Computed values

WC gives MgLiRbF4 (P4/mmm) (pressure: 2 GPa) a calculated smallest direct gap of 5.819 eV. GW (G0W0@LDA) predicts that ordered Ge0.5Sn0.5O2 (Cmmm) has a calculated smallest direct gap of 2.863 eV. HSEsol gives HfSc2BaO6 (P4/mmm) a calculated smallest direct gap of 2.835 eV. PBEsol gives YIn2ScN4 (P3m1) a calculated smallest direct gap of 0.812 eV. optB88-vdW predicts that SrMg2SnH8 (P-3m1) has a calculated smallest direct gap of 1.871 eV. PBE predicts that cubic perovskite ZrBaO3 (uniaxially strained by -1.6% along [110]) has a calculated smallest direct gap of 3.303 eV. In the lab, unstrained ZrBaO3 (cubic perovskite, Pm-3m) shows a smallest direct gap of 5.3 eV (Gamma-Gamma). HSE06 predicts that V2BiTaO10 (Pm) (in the unit cell of TaNbV2O10) has a calculated smallest direct gap of 2.190 eV. HSE06 gives LuCsS2O8 (C2/m) (+1.5% (100) biaxial strain) a calculated smallest direct gap of 7.254 eV. HSE06@PBE predicts that Nb2TaNa3O9 (P-3m1) (pressure: 10 GPa) has a calculated smallest direct gap of 3.996 eV. GW (G0W0@PBE) predicts that SrTiO3 (P4mm) has a calculated smallest direct gap of 3.785 eV. In the lab, SrTiO3 (cubic perovskite, Pm-3m) shows a smallest direct gap of 3.75 eV (Γ-Γ). PBEsol predicts that InSi2NbO8 (I-4m2) (in the unit cell of InSi2VO8) has a calculated smallest direct gap of 3.432 eV. r2SCAN+rVV10 predicts that corundum-type Ta2Mg4O9 (-2.4% (11-20) biaxial strain) has a calculated smallest direct gap of 4.584 eV. LDA gives Al2O3 (R-3) a calculated smallest direct gap of 5.849 eV. Experiment gives Al2O3 (sapphire, R-3c) a band gap of 9.0 eV (300 K). HSE03 predicts that In2AlP3 (Cc) has a calculated smallest direct gap of 2.090 eV. mBJ gives GaAlCu2O4 (P-3m1) a calculated smallest direct gap of 2.725 eV. HSE06 predicts that TiSiN2O (P21) (+4.5% (001) biaxial strain) has a calculated smallest direct gap of 3.588 eV. GLLB-SC predicts that NbScO4 (P-4m2) (pressure: 6 GPa) has a calculated smallest direct gap of 4.350 eV. As measured, NbScO4 (P2/c) has an optical gap of 4.8 eV (from a fit with excitons, not a Tauc plot, at room temperature, by diffuse reflectance, on a powder). WC gives AlGaO3 (R32) a calculated smallest direct gap of 4.152 eV. As measured, AlGaO3 (alloy, R-3c) has a band gap of 6.45 eV (film, XPS energy-loss onset). HSE06@PBE predicts that ordered Hf0.5Zr0.5O2 (P-4m2) (uniaxially strained by +2.4% along [001]) has a calculated smallest direct gap of 6.452 eV. HSE06 predicts that ZnS (P63/mmc) has a calculated smallest direct gap of 3.121 eV. In the lab, ZnS (sphalerite, F-43m) shows a band gap of 3.6 eV (at Γ). r²SCAN gives HfGeSi2O8 (P3m1) (pressure: 4.5 GPa) a calculated smallest direct gap of 4.967 eV. rSCAN predicts that TiSnPb2O6 (P4mm) (-3% (001) biaxial strain) has a calculated smallest direct gap of 2.216 eV. HSE06@PBE gives α-cristobalite SiO2 (P41212) a calculated smallest direct gap of 7.441 eV. When SiO2 (P42/mnm) is measured, the optical gap is 8.75 eV (single crystal, 290 K, optical absorption threshold). SCAN predicts that SnTiO4 (Cmmm) has a calculated smallest direct gap of 2.133 eV.